Simulation summary

- RbS2Y (R-3m), at a pressure of 2 GPa: DFT (LDA) average volume per atom 24.7 Å³ per atom [measured: RbS2Y (R-3m) at ambient pressure: volume 26.95 Å³/atom (302 K, diffraction)]
- As2LaO8Sb (I-4): DFT-r2SCAN average volume per atom 12.7 Å³ per atom
- CsRbLi2Te2 (P4mm): PET-OMat-S (machine-learned potential) average volume per atom 34.7 Å³ per atom
- GeTe8V4 (F-43m): SevenNet-l3i5 (machine-learned potential) average volume per atom 26.9 Å³ per atom
- sodalite-type OZn: r2SCAN+D3(BJ)-ATM average volume per atom 14.4 Å³ per atom [measured: OZn (P63mc): volume 11.90 Å³/atom (293 K, diffraction)]
- B2CCeNi2 (I4/mmm): DFT-r2SCAN average volume per atom 11.1 Å³ per atom
- hexagonal InFeO3 (P63/mmc), at 9 GPa: MACE-MPA-0 (machine-learned potential) (remark: not the ground state) average volume per atom 11.7 Å³ per atom [measured: InFeO3 (P63/mmc) at ambient pressure: volume 11.67 Å³/atom (296 K, diffraction)]
- CaPY2 (R-3m): DFT-r2SCAN average volume per atom 32.0 Å³ per atom
- LaScO2Te (I4mm): DFT-HSE06 average volume per atom 19.2 Å³ per atom
- GeSiSnSr2 (Pm): DFT-r2SCAN average volume per atom 27.8 Å³ per atom
- Cu2CdSnSTe3 (Cm), at 1.5 GPa: DFT-HSE06 average volume per atom 27.2 Å³ per atom
- Pd2Pt (Cmcm), uniaxial strain ε = -3% along [001]: PET-OMat-S (machine-learned potential) average volume per atom 15.3 Å³ per atom
- Cd2HgS3 (P-4m2): PET-OMat-S (machine-learned potential) average volume per atom 26.4 Å³ per atom
- InY4Zn (P4/mmm): DFT-PBEsol average volume per atom 26.4 Å³ per atom
- CoNiPt2 (P4/mmm): DFT-HSE06 average volume per atom 13.7 Å³ per atom
- BaGaPt (P4/nmm): DFT-r2SCAN average volume per atom 28.0 Å³ per atom
- CuGeSb (P213): DFT-r2SCAN average volume per atom 19.6 Å³ per atom
- Mo2SSeTe4W (Cm): r2SCAN+rVV10 average volume per atom 24.1 Å³ per atom
- Cd3ZnTe4 (Cm): DFT-r2SCAN average volume per atom 33.5 Å³ per atom
- HgMnPd (P4/nmm): DFT-PBEsol (remark: not the ground state) average volume per atom 15.9 Å³ per atom
- ScAlSi (Cmcm): r2SCAN-L average volume per atom 17.0 Å³ per atom
- LaCoGe3 (I4mm): DFT-r2SCAN average volume per atom 18.6 Å³ per atom [measured: volume 18.67 Å³/atom (diffraction)]
- ZnHfN2 (R-3m): PET-OMat-S (machine-learned potential) average volume per atom 14.0 Å³ per atom
- Ba2CuIr (R3m): DFT-PBEsol average volume per atom 33.5 Å³ per atom
- In4Al3GaO12 (P-1): DFT-r2SCAN average volume per atom 10.0 Å³ per atom
- Hf2N3Y (P-3m1), uniaxial strain ε = -1% along [0001]: DFT-r2SCAN average volume per atom 12.4 Å³ per atom
- Ge3Si (R-3m): DFT-PBEsol average volume per atom 22.0 Å³ per atom
- BaSiSe3 (C2/m): LAK average volume per atom 30.3 Å³ per atom
- Pb3Se2Sn2Te3 (R3m): DFT-PBEsol average volume per atom 30.4 Å³ per atom
- LaTeF (P-6m2): DFT-r2SCAN average volume per atom 24.3 Å³ per atom
- Ba3SnTe4 (Pm-3m): PET-OMAD-S (machine-learned potential) average volume per atom 39.5 Å³ per atom
- Br2Sr2Te (C2/m): MACE-MPA-0+D3(BJ) (machine-learned potential) average volume per atom 36.4 Å³ per atom